DFT results

r²SCAN run on Ta2WC3 (R-3m) finished: formation energy = -0.36 eV per atom
r²SCAN run on yttrium oxyfluoride (Pnma) finished: formation energy = -4.16 eV per atom; vs experiment: YOF (R-3m): formation enthalpy -1235 kJ/mol, or -4.266 eV/atom (powder, 298 K, oxide melt drop solution calorimetry)
r²SCAN run on Pt2Ga (Fm-3m) finished: formation energy = -0.56 eV per atom
r2SCAN+rVV10 run on Li6Cd2ZnSi3Se12 (Pmn2_1) finished: formation energy = -0.96 eV per atom
r2SCAN+U run on MgMnMo3O8 (P63mc) finished: formation energy = -2.13 eV per atom
r²SCAN run on Hf2Ta2N5 (C2/m) finished: formation energy = -1.54 eV per atom
r²SCAN run on Mg5Zn3WSi3O17 (P1) finished: formation energy = -2.59 eV per atom
r²SCAN run on TiTaNbMo2Tc2 (R3m) finished: formation energy = -0.37 eV per atom
r²SCAN run on FeCo5Ga4 (P4/mmm) finished: formation energy = -0.20 eV per atom
PBEsol run on Na2Ni3O7 (P-1) finished: formation energy = -1.06 eV per atom
r²SCAN run on KLa6Hf10Se6S20 (C2/m) finished: formation energy = -2.01 eV per atom
r2SCAN+rVV10 run on ZnTcO3F3 (R3) finished: formation energy = -1.99 eV per atom
r²SCAN run on Zr28Ti8CoIn8Pb8C20Bi3 (Cm) finished: formation energy = -0.73 eV per atom
r²SCAN run on Al2PI2Br (I-42d) finished: formation energy = -0.82 eV per atom
rev-vdW-DF2 run on lead(IV) sulfide (I4/mcm) finished: formation energy = -0.38 eV per atom
r2SCAN+rVV10 run on CsNb2Ge2As2 (I4/mmm) finished: formation energy = -0.50 eV per atom
r²SCAN run on Sc6SiSe5 (C2/m) finished: formation energy = -1.70 eV per atom
r²SCAN run on ordered Mg0.5Zn0.5O (Pmc2_1) finished: formation energy = -2.25 eV per atom
r²SCAN run on Fe3GaB (R-3m) finished: formation energy = 0.04 eV per atom
r²SCAN run on LuAl(BO3)2 (R-3) finished: formation energy = -3.15 eV per atom
r²SCAN run on LaPd2 (Pnma) finished: formation energy = -0.80 eV per atom
r²SCAN run on K2Cu2Pt3S8 (C2/m) finished: formation energy = -0.63 eV per atom
r²SCAN run on Ti9B4C7 (R-3m) finished: formation energy = -1.01 eV per atom
r2SCAN+rVV10 run on MgHgSn2As4 (I-4) finished: formation energy = -0.22 eV per atom